In experiments on Ca2CrN3 (P-1), the volume is 13.78 Å³/atom (173 K, diffraction). Calculations on Ca2CrN3 [P-1] with DFT-r2SCAN yield an atomic volume of 13.6 Å3/atom.

Calculations on C20H4F10O6 [No. 14] with r²SCAN+rVV10 yield an atomic volume of 11.7 Å3/atom.

With DFT-r2SCAN, we obtain for a random alloy of BaZr0.25Bi0.75O3 [Pm-3m] an atomic volume of 16.1 Å3/atom.

With r²SCAN+rVV10, we obtain for a random solid solution of Co0.048Hf0.952S2 [No. 164] an atomic volume of 21.9 Å3/atom.

Calculations on a random alloy of Pb0.733Ag0.267Se [Fm-3m] with r²SCAN+rVV10 yield an atomic volume of 26.4 Å3/atom.

With DFT-r2SCAN, we obtain for a random solid solution of La3Ni3RhGe4 [No. 71] an atomic volume of 19.6 Å3/atom.

With r²SCAN+rVV10, we obtain for copper antimony diselenide [No. 160] an atomic volume of 23.3 Å3/atom.

Calculations on a random alloy of ZnTa0.5Sb1.5O6 [P42/mnm] with DFT-r2SCAN yield an atomic volume of 11.4 Å3/atom.

Calculations on a random solid solution of Rh0.5Ir0.5O2 [No. 136] with DFT-r2SCAN yield an atomic volume of 10.5 Å3/atom.

Calculations on a random solid solution of InAs0.378P0.622 [No. 216] with r²SCAN+rVV10 yield an atomic volume of 26.4 Å3/atom.

Calculations on SnSeS [No. 31] with r²SCAN+rVV10 yield an atomic volume of 24.8 Å3/atom.

With DFT-r2SCAN, we obtain for a random solid solution of YInO3 [No. 206] an atomic volume of 14.0 Å3/atom.

Calculations on hafnium niobium telluride (Hf2NbTe2) [No. 139] with r²SCAN+rVV10 yield an atomic volume of 24.0 Å3/atom.

Calculations on iron oxide (FeO3) [No. 12] with r²SCAN+U+rVV10 yield an atomic volume of 13.5 Å3/atom.

Calculations on potassium lithium lead oxide (KLiPbO2) [No. 12] with r²SCAN+rVV10 yield an atomic volume of 17.3 Å3/atom.

With r²SCAN+rVV10, we obtain for a random solid solution of As0.2Bi1.8Te3 [No. 166] an atomic volume of 34.5 Å3/atom.

With r²SCAN+rVV10, we obtain for a random solid solution of Cu2Cd0.4Zn0.6GeTe4 [No. 121] an atomic volume of 27.3 Å3/atom.

Calculations on BiTe2Br4 [No. 2] with r²SCAN+rVV10 yield an atomic volume of 35.1 Å3/atom.

Experimentally, Nb5Pd4P4 (I4/m) has a volume of 14.86 Å³/atom (295 K, diffraction). With DFT-r2SCAN, we obtain for niobium palladium phosphide (Nb5Pd4P4) [No. 87] an atomic volume of 15.0 Å3/atom.

Calculations on a random solid solution of Zr0.15Mo0.85S2 [No. 160] with r²SCAN+rVV10 yield an atomic volume of 18.5 Å3/atom.

Calculations on barium aluminum germanide (BaAlGe) [No. 187] with DFT-r2SCAN yield an atomic volume of 28.5 Å3/atom.

With DFT-r2SCAN, we obtain for La3InO6 [Cmc21] an atomic volume of 16.5 Å3/atom.

Calculations on a random solid solution of Ca0.267Sc0.733S [No. 225] with DFT-r2SCAN yield an atomic volume of 18.9 Å3/atom.

Calculations on a random solid solution of Ag0.067Sr0.933O [No. 225] with DFT-r2SCAN yield an atomic volume of 16.9 Å3/atom.